Simulation summary

Li2NbO2 (P-3m1); PBEsol; volume 8.8 Å³/atom
SiO₂ (Cc); PBE; volume 15.8 Å³/atom [experiment: volume = 14.74 Å³/atom (diffraction)]
double perovskite Sr₂MgWO₆ (I4/m); LDA; volume 11.9 Å³/atom
Mg2H2O3 (P-3m1); PBE+D3(BJ); volume 8.4 Å³/atom
T-phase AgNbO₃; PBEsol; volume 11.9 Å³/atom [experiment: AgNbO3 (Pbcm): volume = 12.15 Å³/atom (292 K, diffraction)]
Au (Fm-3m); PBEsol+D3(BJ); volume 16.4 Å³/atom [experiment: volume = 16.88 Å³/atom (293 K, diffraction)]
Li₂PbGeS₄ (I4̄2m); r2SCAN; volume 20.9 Å³/atom
ZrMoN2 (P-6m2); PET-OMat-S (machine-learned potential); volume 10.9 Å³/atom